Calculated properties

HSE06 gives RbICl2 (rubidium dichloroiodate) (R-3m) a computed minimum vertical gap between the valence and conduction bands of 3.54 eV.
r2SCAN+U predicts that HeNiF3 (Fm-3m) has a computed minimum vertical gap between the valence and conduction bands of 0.84 eV.
HSE06 gives RbBaTaO4 (P2_1/m) a computed minimum vertical gap between the valence and conduction bands of 5.09 eV, a ρ_calc of 4.22 g/cm³ and a ΔE vs. competing phases of 65 meV per atom.
r2SCAN+U predicts that InVF3 (Pm-3m) has a computed minimum vertical gap between the valence and conduction bands of 1.43 eV.
HSE06 gives CsSeO3 (P21/m) a computed minimum vertical gap between the valence and conduction bands of 5.22 eV.
r2SCAN predicts that SrMgTiO4 (Pnma) has a computed minimum vertical gap between the valence and conduction bands of 2.60 eV.
HSE06 gives CrVO4-type thallic phosphate a computed minimum vertical gap between the valence and conduction bands of 2.98 eV.
PBE gives elpasolite caesium lithium yttrium chloride (Fm-3m) a computed minimum vertical gap between the valence and conduction bands of 4.94 eV. In the lab, it shows a band gap of 7.5 eV (estimate from optical spectroscopy).
HSEsol predicts that Rb2CuSb (C2/m) has a computed minimum vertical gap between the valence and conduction bands of 1.46 eV, a computed SOC-corrected band gap of 1.42 eV, a ρ_calc of 4.06 g/cm³ and a ΔE vs. competing phases of 52 meV per atom.
HSE06 predicts that Cs4PtCl2 (I4/mmm) has a computed minimum vertical gap between the valence and conduction bands of 2.77 eV.
HSE06 gives FrCsSe2 (R3m) a computed minimum vertical gap between the valence and conduction bands of 2.80 eV.
r2SCANh gives BaHo2PdO5 (P4/mbm) (remark: 4f levels left out) a computed minimum vertical gap between the valence and conduction bands of 3.62 eV.
r2SCAN+U gives Fe2VO4 (vanadium ferrite) (Cm) a computed minimum vertical gap between the valence and conduction bands of 0.67 eV.
r2SCAN gives AlHTe (R-3) a computed minimum vertical gap between the valence and conduction bands of 3.71 eV.
r2SCAN+rVV10 gives CsBaBi (P6_3/mmc) a computed minimum vertical gap between the valence and conduction bands of 0.89 eV.
r2SCAN predicts that Ba2SrZr2O7 (C2/m) has a computed minimum vertical gap between the valence and conduction bands of 3.80 eV.